DFT results

* orthorhombic rubidium tungsten oxide (RbW2O5) (Pnma): r2SCAN magnetic moment 0.0 μB/atom
* Ni2ZrSb (P63/mmc): r2SCAN magnetic moment 0.0 μB/atom
* hexagonal intermetallic WReBe4 (0001) surface (P63mc): r2SCAN surface energy 3.1 J/m2
* monoclinic mercury zinc telluride (Hg2ZnTe3) (Cc): r²SCAN+rVV10 formation energy -0.3 eV/atom
* Sr3Ga3Ge2TaO14 (P321): an estimate of Ce³⁺'s light (r²SCAN+U ΔSCF and a learned potential's force constants, scaled to measurement) estimated energy of Ce³⁺'s 5d-4f emission 3.32 eV
* tetragonal intermetallic Lu2Pd (001) surface (I4/mmm): r²SCAN+rVV10 work function 3.5 eV
* monoclinic Mg2GaSbN4 (Pc), zinc dopant on a gallium site: the study of a defect in HSE06 (with r²SCAN+rVV10's lattice and size correction) defect's donor level by HSE06, below the conduction-band bottom 2.86 eV, defect's acceptor level by HSE06, above the valence-band top 0.64 eV, defect's deepest level by HSE06, from the nearer band edge 0.64 eV
* orthorhombic barium iridium antimonide (BaIrSb2) (Cmcm): r2SCAN density 8.66 g/cm³, energy above competing phases 0 meV/atom, cohesive energy 4.35 eV/atom, states at Fermi level 0.37 per eV per atom
* tetragonal tantalum molybdenum carbide (Ta5Mo2C5) (I4/mmm), (110) surface: r2SCAN work function 4.0 eV
* tetragonal iridium platinum silicide (IrPt3Si2) (P-4m2), (201) surface: PBEsol surface energy 2.1 J/m2
* orthorhombic calcium vanadium oxide (Ca2VO4) (Pbam), (201) surface: r2SCAN ionization potential 2.2 eV
* tetragonal Gd3MgAlSi3O10N2 (I41/a): HSE06 theoretical least direct gap 3.96 eV, theoretical band gap with spin-orbit coupling 3.95 eV
* trigonal platinum germanide (Pt5Ge) (P-3m1), (0001) surface: r²SCAN+rVV10 work function 5.4 eV
* Sn4Nb8W5O39 (P4): DD-RSH-CAM with spin-orbit coupling theoretical band gap 2.6 eV
* orthorhombic hafnium tungsten silicide (HfWSi) (Pnma), (101) surface: r2SCAN work function 3.8 eV
* monoclinic Sc7Hf12ZrMo4N24 (C2): r2SCAN density 10.04 g/cm³, energy above competing phases 15 meV/atom, cohesive energy 6.98 eV/atom, states at Fermi level 0.10 per eV per atom
* OsSi2P4 (P1): an optimally tuned hybrid (PBE-based, with a spin-orbit correction) theoretical excess of the least direct gap over the band gap, by the optimally tuned hybrid 0.27 eV
* orthorhombic Ta4V12Ge3C12As3 (Pmm2): r2SCAN formation energy -0.5 eV/atom
* orthorhombic magnesium heptaboride (MgB7) (Imma): G0W0@r²SCAN theoretical band gap by G0W0 2.28 eV [expt.: band gap 1.9 eV (single crystal, UV-vis spectroscopy)]
* triclinic rubidium lead oxide (Rb7Pb4O12) (P-1): r2SCAN theoretical band gap 0.1 eV
* rhombohedral magnesium hafnium boride (MgHfB3) (R-3m): r2SCAN formation energy -0.7 eV/atom
* orthorhombic cesium iridium oxide (CsIr3O6) (Cmcm), double counting: following, kelvin: 600: r²SCAN+DMFT at 600 K magnetic ions' share of the states at the poorer edge of the gap by DMFT, taken as 0 if there is no gap or a wide band sets it 0.00 %
* tetragonal zirconium aluminum germanide (Zr5Al13Ge2) (I-4): r2SCAN volume 17 Å³/atom
* α-boron trioxide: HSEsol theoretical band gap 8.4 eV [expt.: band gap 9.0 eV (α, hexagonal)]
* trigonal dimanganese boride (Mn2B) (P-3m1): r2SCAN formation energy 0.0 eV/atom [expt.: Mn2B (tetragonal, I4/mcm): formation enthalpy -91.6 kJ/mol (298 K)]
* CaCuGa (Pnma): PBEsol bulk modulus 64 GPa
* monoclinic cesium molybdenum oxide (Cs3Mo2O8) (C2/c): r²SCAN+U formation energy -2.0 eV/atom
* orthorhombic indium gallium aluminum arsenide (In2Ga3AlAs6) (Pmn21): r²SCAN+rVV10 density 5.22 g/cm³, energy above competing phases 23 meV/atom, cohesive energy 3.46 eV/atom
* cubic nickel iron oxide (Ni7FeO8) (Fm-3m): r²SCAN+U theoretical band gap 1.9 eV
* tetragonal LaNi2GeSb (P4/nmm): r2SCAN shear modulus 44 GPa, Young's modulus 117 GPa
* Sr3Sn2Se5 (P-1): r²SCAN+rVV10 bulk modulus 40 GPa
* monoclinic intermetallic Er2Pt9Ga3 (10-1) surface (C2/c): r2SCAN work function 4.2 eV